Calculated properties

- Ga2AlNP2 (Imm2, no. 44), (100) surface, 3.6 Å film: PBE0@PBE theoretical band gap 2.68 eV
- zinc-blende BeTe, (110) surface, 13.9 Å film: PBEsol surface energy 0.53 J/m2
- Cu2MnGaTe4 (I-4, no. 82): PBEsol density of states within about 0.4 eV of the Fermi level 0.304 states/eV per atom, spin polarisation near the Fermi level 70.00 %, largest spin moment on one atom 3.773 μB
- Heusler LiAg2Sn (Fm-3m, no. 225): PBEsol lattice constant a 6.548 Å, density 8.077 g/cm³, mean distance to the nearest neighbour 2.835 Å, shortest distance between two atoms 2.835 Å; vs experiment: a = 6.592 Å (X-ray diffraction)
- Ga4AsP3 (P-43m, no. 215): PBE+D3(BJ) volume 21.2 Å³/atom
- InGaSb2 (P3m1, no. 156), (11-20) surface, 9.1 Å film: HSEsol ionization energy 5.20 eV
- low cristobalite (SiO2), (001) surface, 7.0 Å film: r²SCAN theoretical smallest direct gap 4.106 eV; vs experiment: bulk SiO2 (P42/mnm): optical gap = 8.75 eV (single crystal, 290 K, optical absorption threshold)
- YSc5N6 (P-3m1, no. 164), Vac_N^0 center (site 3 of 3), 36-atom cell, from the pure elements: rev-vdW-DF2 (remark: doubtful: it includes the strain energy of another functional's geometry) formation energy 3.49 eV
- Mg2CdZnO4 (R3m), (11-20) surface, 6.2 Å film: PBE+D3(BJ) theoretical smallest direct gap 1.235 eV
- Mo2S3Se (Pmn21, no. 31), Sb_Mo center (next to 3 S and 3 Se), 25% Sb: PBE+D3(BJ) lattice constant a 3.220 Å, lattice constant b 12.30 Å, lattice constant c 5.810 Å, mean distance from the doped site to its 6 nearest neighbours 2.649 Å, change in volume per atom 7.075 %
- ZrSiO4 (I-4m2, no. 119), (100) surface, 3.7 Å film: RPBE ionization energy 7.18 eV
- zinc-blende GeC, Ga_Ge center, 1 in 16: PBEsol+D3(BJ) (remark: doubtful: it includes the strain energy of another functional's geometry) substitution energy 1.22 eV
- ZrTiTe4, Nb substituting for Zr in a sheet, 16.7% Nb: PBEsol height between the outermost atoms 3.634 Å, mean distance from the doped site to its 6 nearest neighbours 2.795 Å, change in area per atom -1.468 %
- Nb, slab cut parallel to the (111) plane, about 10 Å thick, with Au for the outermost Nb: PBE work function 4.58 eV
- GaAlP2 (P3m1, no. 156), H_i^0 center, 36-atom cell, from the pure elements: MS2 (remark: doubtful: it includes the strain energy of another functional's geometry) formation energy 2.26 eV
- Mn3S2Se (Immm, no. 71): PET-OMat-S (machine-learned potential) formation energy -0.45 eV/atom
- Bi3SbS6, Vac_S^0 center (site 3 of 6) in a sheet, 30-atom cell, from the pure elements: r²SCAN+D4 (remark: doubtful: it includes the strain energy of another functional's geometry) formation energy 1.45 eV
- AlBAs2 (R3m, no. 160), C_As center (next to 1 B), 1 in 14: PET-OMAD-S+D3(BJ) (machine-learned potential) substitution energy -0.23 eV
- Pb3GeSn2 (Imm2, no. 44), (010) surface, 20.9 Å film: PBE+D3(BJ) density of states within about 0.2 eV of the Fermi level 0.271 states/eV per atom
- GaAlAs2 (Pmn21), (100) surface, 4.0 Å film: PBEsol surface energy 0.62 J/m2
- A15 Nb3Ir, Vac_Ir^0 center, 32-atom cell: r²SCAN density of states within about 0.4 eV of the Fermi level 0.785 states/eV per atom
- orthorhombic ZnSiN2 (Pna21, no. 33), (100) surface, 10.5 Å film: r²SCAN ionization energy 5.65 eV
- ZrPtGe2 (Pmn21, no. 31): PBE volume 18.1 Å³/atom
- fluorite CdF2: PBE+D3 theoretical band gap 3.07 eV; vs experiment: band gap = 8.0 eV (approximate value)
- Al3SbP2 (Cc, no. 9): PBE (remark: doubtful) mean electronic relative permittivity 9.721, long-wavelength refractive index (mean over directions) 3.118
- Zr2InC MAX phase (P63/mmc, no. 194): PBEsol density of states within about 0.4 eV of the Fermi level 0.338 states/eV per atom
- TaNbRu6 (C2/m, no. 12), Vac_Ru^0 center (next to 1 Nb, 8 Ru and 3 Ta), 32-atom cell, from the pure elements: LDA formation energy 2.52 eV
- InSbSTe2 (R3m), sheet, 2 layers: HSE06@PBE (remark: doubtful) ionization energy 5.64 eV
- romarchite (SnO): LDA theoretical smallest direct gap 1.976 eV; vs experiment: smallest direct gap = 2.27 eV
- Mn2Pt2SnSb (R3m, no. 160), Cr_Mn center (site 1 of 2), 25% Cr: PBEsol density of states within about 0.4 eV of the Fermi level 0.507 states/eV per atom, spin polarisation near the Fermi level 35.57 %, net spin moment of the cell 13.82 μB, largest spin moment on one atom 3.677 μB
- ScCoSi (Pnma), (010) surface, 8.0 Å film: PBE work function 4.07 eV
- Si2CGe (P63mc), neutral Si-on-C antisite, 32-atom cell, from the pure elements: LDA formation energy -0.26 eV